DFT results

When the point defect V_Te⁰ (next to 1 Mo and 2 Ta) in monoclinic TaMo3Se6Te2 (space group Cm) (24-atom supercell, referenced to the pure elements) is calculated with rVV10, the E_form is 1.8 eV.
When a (001) slab of tetragonal NiGe (space group P4/nmm) (19.2 Å slab) is calculated with DFT-PBEsol, the E_vac − EF is 4.7 eV.
We ran PET-OMAD-S (machine-learned potential) on orthorhombic MgCd2Zn2S5 (space group Imm2) (remark: without LO-TO splitting) and found that its ω_max(Γ) is 387 cm⁻¹.
When a two-dimensional (2D) nanosheet of rhombohedral MgAl2Se4 (space group R-3m) (2 ML) is calculated with DFT (LDA), the directionally averaged hole effective mass (harmonic mean) is 0.520 m_0.
We ran DFT-r2SCAN on Hg substituting for Ag in La2Ag2O5 (space group C2/m) (1 in 8) and found that its DOS near EF (about ±0.4 eV) is 0.175 states/eV per atom.
We ran DFT-PBEsol on hexagonal TmPtP (space group P-6m2) and found that its heat of formation is -1.3 eV atom⁻¹.
We ran mBEEF on the point defect S_O in monoclinic K2H2MnOF5 (space group P2_1/m) (1 of 4 replaced) (remark: not the ground state) and found that its total spin moment per cell is 16 Bohr magnetons and its maximum site-projected spin moment is 3.737 Bohr magnetons.
We ran EAM (force field) on orthorhombic PdAu2Ag5 (space group Pbam) and found that its modulus of rigidity (Hill average) is 36.13 GPa, its Young's modulus E in the Hill approximation is 99.01 GPa and its Poisson's ratio (Voigt–Reuss–Hill average) is 0.370.
We ran DFT-HSE06 on tetragonal TiPtO4 (space group I4_1md) and found that its me* is 0.91 m_0.
We ran MVS on tetragonal NbMoN (space group P4/nmm) and found that its DOS near EF (about ±0.2 eV) is 0.291 states/eV per atom.
We ran DFT-r2SCAN on a (10-10) slab of hexagonal CaCuIn (space group P-62m) (19.1 Å slab) (remark: doubtful) and found that its DOS near EF (about ±0.2 eV) is 0.513 states/eV per atom.
When monoclinic Sc6GeS5 (space group C2/m) is calculated with r2SCAN+SOC, the computed band gap Eg is 0.0 eV.
We ran DFT-PBEsol on the (001) surface of SrAg2GeS4 (space group I222) (7.6 Å film) and found that its computed minimum vertical band gap is 1.672 eV.
When the (100) surface of LaNbMnGe2 (space group I-4m2) (4.0 Å film) is calculated with DFT-PBEsol, the E_vac − EF is 3.7 eV.
We ran MACE-MPA-0 (machine-learned potential) on a (11-20) slab of trigonal SrLaPt2P2 (space group P-3m1) (6.2 Å slab) and found that its specific surface energy is 1.1 J m⁻².
When tetragonal RbMnAs (space group P4/nmm) is calculated with DFT-PBEsol, the cell length a is 4.059 angstrom and the lattice parameter c is 11.33 angstrom. As measured, RbMnAs (P4/nmm) has a = 4.4 Å (powder, 10.6 K, neutron diffraction).